Computed values

DFT-PBEsol run on MgAgAs-type LuNiSb finished: bulk elastic modulus = 107 GPa
PW91 run on α-Ge, -1.5% biaxial strain in the (001) plane finished: volume = 23 Å³/atom [lab value: unstrained Ge (Fd-3m): volume 22.64 Å³/atom (298 K, diffraction)]